First-principles data

AgBiO2 in R-3m by GGA-PBE (remark: doubtful) => c-axis lattice parameter 19.21 Å
Ga₂Sc₂Mg in P4/mbm, No. 127 by DFT-LDA (remark: doubtful: it includes the strain energy of another functional's geometry) => enthalpy of formation -0.6 eV/atom
ordered GaAs₀.₈Sb₀.₂ in R3m, No. 160, (11-20) facet, t_film = 4.1 Å by AM05 => electron affinity 3.5 eV
CuPt-ordered InP₀.₅As₀.₅, Sn incorporated on the In sublattice (next to 3 As and 1 P), sublattice concentration 1/14 by r²SCAN (remark: doubtful) => energy of substitution 1.0 eV
wurtzite indium(III) phosphide, (10-10) facet, t_film = 14.6 Å by PBEsol+D3(BJ) => calculated VBM–CBM gap 0.8 eV; vs measured: InP (P63mc): band gap = 1.42 eV (nanostructure, 300 K, photoluminescence)
Y₂MgTe₄ in P-6m2, No. 187, neutral Y monovacancy, periodic cell with 28 atoms by GGA-PBE => average displacement of first-nearest-neighbor atoms away from the defect site -0.044 Å, displacement d_max of the most displaced host atom 0.214 Å
IrRu in P-6m2, No. 187, neutral Ru monovacancy, periodic cell with 36 atoms by GGA-PBE => mean density of states in a window of roughly ±0.4 eV centred on EF 0.914 states/eV per atom
Sn₂CGe in P3m1, No. 156, (11-20) facet, t_film = 7.9 Å by DFT-LDA => calculated VBM–CBM gap 0.3 eV
iron diantimonide (FeSb₂) in Pnnm, No. 58, (010) facet, t_film = 16.3 Å by WC => work function Φ 4.7 eV
ZnMg₂O₃ in Immm, No. 71, (001) facet, t_film = 13.6 Å by GGA-PBE => electron affinity 3.0 eV
Se in P3121, neutral Li interstitial, 27-atom cell by PBE+D3(BJ) => displacement d_max of the most displaced host atom 0.205 Å
In2Ga2P2SbAs in Pm by r²SCAN => cell volume per atom 26 Å³ per atom
ordered MgI₁.₂₅Br₀.₇₅ in Cm, No. 8, 2D form, 2L by HSE06@PBE => electron affinity 2.4 eV
InAlSe2 in Cm, neutral Se vacancy (site 1 of 6), 36-atom cell by PBE+D3(BJ) => average displacement of first-nearest-neighbor atoms away from the defect site 0.380 Å, displacement d_max of the most displaced host atom 0.621 Å
iron sesquioxide (Fe₂O₃) in R-3c, No. 167, (0001) facet, t_film = 6.6 Å by GGA-PBEsol => work function Φ 4.1 eV; vs measured: Fe2O3 (α, R-3c): work function = 4.5 eV (single crystal, (0001) face, ion-bombarded surface)
germanium (Ge), (110) facet, slab thickness 10.0 Å, H-passivated by GGA-PBEsol => surface energy referenced to the bulk and molecular H₂ 0.377 J/m2